Computed values

BaTe4O9 (space group C2/c, no. 15) was studied in r²SCAN+D4, where its mean atomic volume equals 16.7 Å^3/atom. Experimentally, it has a volume of 16.88 Å³/atom (293 K, diffraction).